Simulation summary

TiZnAl in P63/mmc by PBEsol+DMFT -> largest local d moment surviving at long times in the paramagnet 0.153 μ_B, maximum short-time (τ = 0) d-shell moment 1.708 μ_B, effective mass enhancement 1.195
SrNb2S6 in P-31m by M06-SX -> strong-absorption onset (α = 10 μm⁻¹) 2.199 eV, reflectivity at 589 nm 36.14 %, refractive index n (λ = 589 nm) 4.010, optical constant k at λ = 589 nm 0.135, refractive index n (λ = 193 nm) 1.611, optical constant k at λ = 193 nm 2.026
monoclinic In2Hf2O7 in C2/m by DD-RSH-CAM -> computed band gap 5.84 eV
orthorhombic LaBiFe2O6 in Pmn21 by HSE06 -> net magnetization 1.00 μB per atom
monoclinic Mn2HfZr2S8 in C2/m by OFR2 -> N(E) within ~0.4 eV of EF 0.165 states/eV per atom, spin polarization near EF 14.00 %, maximum site-projected spin moment 4.161 μ_B
monoclinic Hf2Ti4NiSb in Pm by r2SCAN -> average volume per atom 17.6 Å³/atom
monoclinic tungsten diphosphide in C2/m, sheared by +3.38% between the [010] and [100] axes by PBEsol -> computed band gap 0.00 eV; vs observed: unstrained WP2 (Cmc21): band gap 0 eV (a metal, no gap)
hexagonal rhenium trioxide in P6/mmm by MACE-MPA-0 (machine-learned potential) -> lowest zone-center optical phonon frequency (negative if imaginary) 230.2 1/cm